Calculated properties

Crystal	Space group	Case	measured	Method	Result
CsAu2Cl2I	P2_1/m, No. 11	-	-	HSE06	theoretical smallest direct gap 2.487 eV
CaGa2Sb2O7	R32, No. 155	-	-	evGW0@r²SCAN	theoretical smallest direct gap 5.444 eV
ScInS2	R-3m	-1% biaxial strain in the (0001) plane	-	LDA	theoretical smallest direct gap 1.333 eV
6H-SiC	-	at 2.5 GPa	SiC (3C, F-43m) at ambient pressure: smallest direct gap = 5.8 eV (X5v-X1c critical point transition, assigned with band calculation, reflectivity)	GFN1-xTB (tight binding)	theoretical smallest direct gap 2.963 eV
Rb2NbSeI2Br3	Fmm2, No. 42	-	-	mBEEF	theoretical smallest direct gap 1.364 eV
ordered Cs0.5K0.25Rb0.25AuSe	Imm2, No. 44	uniaxial [100] strain of -2%	-	SCAN	theoretical smallest direct gap 2.264 eV
ordered Mg0.5Hg0.5Se	P-4m2, No. 115	under biaxial strain of +2.4% in the (001) plane	-	RS-DDH	theoretical smallest direct gap 1.350 eV
Mg2SnPbPAs3	P1, No. 1	-	-	r²SCAN+rVV10	theoretical smallest direct gap 0.647 eV
GeSe2O6	P2_1/c, No. 14	under biaxial strain of +0.5% in the (100) plane	unstrained GeSe2O6 (P21/c): band gap = 5.27 eV (powder, optical diffuse reflectance)	r2SCAN	theoretical smallest direct gap 4.772 eV
ordered Cd0.2Zn0.8Se0.8Te0.2	R3m, No. 160	under biaxial strain of +1.6% in the (11-20) plane	-	HSE06	theoretical smallest direct gap 0.473 eV; E_strained − E_unstrained 4.216 meV atom⁻¹; average in-plane normal stress (+ tensile, − compressive) 1.655 GPa
Mg3SSe2	Immm, No. 71	under biaxial strain of -2% in the (001) plane	-	r²SCAN+rVV10	theoretical smallest direct gap 2.478 eV
H4SnNI3	R3	-	-	sX-LDA	theoretical smallest direct gap 1.495 eV; mh* (harmonic average over directions) 0.192 mₑ
GaBP2	R3m	+0.5% biaxial strain in the (10-10) plane	-	HSE06	theoretical smallest direct gap 2.050 eV
Au2ZnSiS4	I-4, No. 82	-	-	evGW0@r²SCAN	theoretical smallest direct gap 1.682 eV
Zn2STe	P3m1	-	-	HSE06	theoretical smallest direct gap 1.313 eV
hexagonal diamond Si	P63/mmc	-	Si (Fd-3m): smallest direct gap = 3.34 eV (at zone centre)	LDA	theoretical smallest direct gap 0.931 eV